First-principles data

1. Ge3Si (space group P-4m2): GFN1-xTB (tight binding) C44 43.62 GPa, Hill-averaged Poisson ratio 0.285, estimated Vickers hardness (empirical correlation) 5.513 GPa, polycrystalline P-wave velocity 5.309 km/s, shear sound speed (polycrystalline) 2.912 km/s, θD from elastic constants 336.4 K
2. CoAuNi2Si4 (space group Pm): GFN1-xTB (tight binding) (remark: doubtful: it relaxed to a cell whose proportions differ from the given one's by over 8%) volume per atom 14.2 Å³/atom
3. Tl3SbCl6 (space group Fm-3m), at 6 GPa: DFT-PBE lattice parameter a 10.57 Å, calculated density 5.329 g/cm^3, average nearest-neighbor distance 2.809 Å, shortest Tl–neighbor distance in the first coordination shell 2.731 Å, longest Tl bond length in the first coordination shell 3.738 Å, volumetric change -18.53 %
4. Ti4AlSi3 (space group Pm), -2.4% biaxial strain in the (010) plane: DFT (r2SCAN) volume per atom 14.8 Å³/atom
5. Ta3V8W (space group R3m), +1.2% biaxial strain in the (0001) plane: LAK theoretical electronic band gap 0.00 eV
6. MnCrTi2O6 (space group R3): vdW-DF2 theoretical electronic band gap 0.00 eV
7. TlInSSe (space group P4/mmm), at 1 GPa: DFT-PBE volume per atom 24.9 Å³/atom
8. MnSnN2 (space group P3m1): WC (remark: doubtful: it includes the strain energy of another functional's geometry) ΔEf 0.12 eV per atom
9. zinc-blende GaAs (space group F-43m): DFT-PBE G_VRH 40.67 GPa, VRH Young's modulus 100.3 GPa, C11 101.1 GPa, C12 43.57 GPa, C44 51.28 GPa; vs experimental value: shear modulus = 46.6 GPa, Young's modulus = 119 GPa (single crystal), C11 = 119.2 GPa (single crystal), C12 = 53.7 GPa (cubic, single crystal), C44 = 59.6 GPa (cubic, 298 K)
10. CuPtAsI (space group P3m1): DFT-PBEsol ΔEf -0.01 eV per atom
11. Fe3Ni3Se8 (space group C2/m): DFT (r2SCAN) (remark: doubtful: it includes the strain energy of another functional's geometry) ΔEf -0.18 eV per atom
12. Y2AlSi2 (space group Immm), +1.5% uniaxial strain along [010]: DFT-PBEsol volume per atom 20.0 Å³/atom; vs experimental value: unstrained Y2AlSi2 (Immm): volume = 20.17 Å³/atom (diffraction)
13. CdZn3O4 (space group I-42m): PBE+D4 (remark: doubtful: the gap is so narrow that the bands may be inverted) hole effective mass (harmonic mean over directions) 0.206 m_e
14. YCuAs2 (space group P4/nmm): DFT-PBE volume per atom 19.0 Å³/atom; vs experimental value: volume = 18.67 Å³/atom (293 K, diffraction)
15. θ-Al2O3 (space group C2/m), +3% biaxial strain in the (001) plane, other dimensions held: DFT-PBEsol strain energy per atom 22.19 meV atom⁻¹, mean in-plane stress σ∥ (positive = tensile) 12.34 GPa
16. ε-HFeO2: r2SCAN+rVV10 magnetization M 1.25 μB/atom